Computed values

rev-vdW-DF2 run on Pt4S4Se3Te (P1, no. 1), neutral Pt antisite on the S site (site 2 of 4), 24-atom host supercell, chemical potentials taken from the elemental phases finished: formation energy = 0.98 eV
GGA-PBE run on rock-salt CV (Fm-3m, no. 225), (001) surface, d_slab = 4.2 Å finished: density of states within about 0.2 eV of the Fermi level = 0.501 states/eV per atom
HSE06 run on AlInN5Sc3 (Imm2, no. 44), (010) surface, d_slab = 9.0 Å finished: theoretical band gap = 2.09 eV
GGA-PBEsol run on Si4TiV (C2, no. 5), Zr substitutional on Ti, 1 of 6 replaced finished: lattice constant a = 3.469 Å, lattice constant b = 13.13 Å, lattice constant c = 3.562 Å, mean distance from the doped site to its 10 nearest neighbours = 2.695 Å, change in volume per atom = 1.649 %
r²SCAN run on GeSiW (Pmmn, no. 59), (010) surface, d_slab = 8.0 Å (remark: doubtful: it includes the strain energy of another functional's geometry) finished: surface energy = 2.02 J/m2
GGA-PBEsol run on TiTaRuCo (P4mm) finished: density of states within about 0.2 eV of the Fermi level = 0.888 states/eV per atom, mean Fermi velocity = 2.901 10⁵ m/s, spin polarisation near the Fermi level = 2.81 %, largest spin moment on one atom = 1.070 μB
GGA-PBEsol run on FeSi-type RuSi (P213, no. 198), neutral interstitial F, supercell of 32 atoms finished: largest shift of a host atom = 0.705 Å
r²SCAN run on GeSb2Se4 (R3m, no. 160), ultrathin sheet, 1-layer slab (remark: doubtful) finished: electron affinity = 5.55 eV
rVV10+SOC run on ordered PbSe0.75S0.25 (Pm-3m, no. 221) finished: volume = 29.5 Å³/atom
AM05 run on ordered ThAs0.25P0.75 (Im-3m, no. 229), Sn substitutional on As, 1 of 4 replaced finished: density of states within about 0.4 eV of the Fermi level = 0.746 states/eV per atom
r²SCAN run on ordered W0.5Mo0.5O3 (Pm, no. 6) (remark: doubtful) finished: hole mass (harmonic mean over directions) = 1.743 m_e
GGA-PBEsol run on O2Te (P43212, no. 96), (001) surface, d_slab = 5.6 Å finished: electron affinity = 4.80 eV
optB88-vdW run on CGe4PbSi3Sn (Cm, no. 8) finished: theoretical band gap = 0.00 eV
r²SCAN run on HfSe4Ta, Cl substitutional on Se (next to 1 Hf and 2 Ta) in a sheet, doped with 12.5% chlorine, biaxially strained in-plane by -3% (remark: doubtful) finished: work function = 5.04 eV
PBE+D3(BJ) run on 2H ε-GaSe, ultrathin sheet, number of layers: 3 finished: ionization potential = 5.31 eV [observed: GaSe (P-6m2): ionisation energy = 5.4 eV (ultraviolet photoemission in ultrahigh vacuum)]
GGA-PBE run on Ga2NAs (Cm), neutral As vacancy (site 1 of 4), 32-atom cell, from the pure elements finished: formation energy = 1.69 eV
GGA-PBEsol run on Hf2O13Pb4Sb2 (Imm2, no. 44) finished: volume = 14.3 Å³/atom
GGA-PBEsol run on TiZn, (110) slab, ≈9 Å thick, Zn → Al substitution at the outermost Zn sites finished: density of states within about 0.2 eV of the Fermi level = 0.967 states/eV per atom, spin polarisation near the Fermi level = -9.09 %, largest spin moment on one atom = 0.240 μB
BLYP run on InAlN2 (I-42d), (110) surface, 4.9 Å film (remark: doubtful: it includes the strain energy of another functional's geometry) finished: surface energy = 1.60 J/m2
GGA-PBE run on ordered W0.25Mo0.75 (R-3m, no. 166), (0001) surface, d_slab = 5.5 Å finished: mean distance to the nearest neighbour = 2.533 Å, distance between the film's outermost nuclei = 3.967 Å, shortest distance between two atoms = 2.514 Å
LDA run on MnS2Zn (P4/mmm, no. 123) finished: lattice constant a = 3.459 Å, lattice constant c = 4.976 Å, density = 5.144 g/cm³, mean distance to the nearest neighbour = 2.446 Å, shortest distance between two atoms = 2.446 Å
GGA-PBEsol run on ZnCl2 (Pna21), (100) surface, 6.4 Å film finished: theoretical smallest direct gap = 4.351 eV
GGA-PBE run on MgSSeSn (R3m, no. 160), Cu substitutional on Mg, 1 of 7 replaced (remark: doubtful: it includes the strain energy of another functional's geometry) finished: substitution energy = 2.60 eV
r²SCAN+rVV10 run on tetragonal OPb, ultrathin sheet, number of layers: 3 finished: ionization potential = 4.37 eV
PBE+D3(BJ) run on Sc2Te3 (R-3m, no. 166) finished: lattice constant a = 4.062 Å, lattice constant c = 29.85 Å, density = 5.521 g/cm³, mean distance to the nearest neighbour = 2.859 Å, mean spacing of the layers = 9.949 Å [observed: Sc2Te3 (phase not stated): density = 5.29 g/cm³]
MACE-MPA-0 (machine-learned potential) run on Ag7Li (Fm-3m, no. 225), Ni substitutional on Ag (next to 12 Ag), 1 of 28 replaced finished: substitution energy = 0.65 eV
GGA-PBEsol run on Al2GaInS6 (Pm, no. 6) finished: mean distance from S to its 2 nearest neighbours = 2.313 Å
PBE+D3 run on zinc-blende GaP (F-43m) finished: longitudinal speed of sound in a polycrystal = 5.994 km/s, transverse speed of sound in a polycrystal = 3.534 km/s, elastic Debye temperature = 423.9 K [observed: longitudinal speed of sound = 6.32 km/s (298 K), transverse speed of sound = 3.75 km/s, Debye temperature = 446 K (300 K)]
r²SCAN+D3(BJ)-ATM run on SSe3TaW (P3m1, no. 156), Bi substitutional on Ta, 1 of 4 replaced (remark: doubtful: it includes the strain energy of another functional's geometry) finished: substitution energy = 4.63 eV
PET-OMat-S (machine-learned potential) run on AsPTa (C2/m, no. 12), (100) surface, d_slab = 8.0 Å finished: surface energy = 1.20 J/m2
GGA-PBE run on HSi4, ultrathin sheet finished: electron affinity = 3.78 eV
WC run on AlAs4In5P2 (Pm, no. 6), Te substitutional on As (site 2 of 4), 1 of 8 replaced (remark: doubtful: it includes the strain energy of another functional's geometry) finished: substitution energy = 0.53 eV